| formula | space group | theory | volume [Å³ per atom] | lab value |
|---|---|---|---|---|
| DyAs | Fm-3m | r2SCAN | 24.4 | volume 24.14 Å³/atom (diffraction) |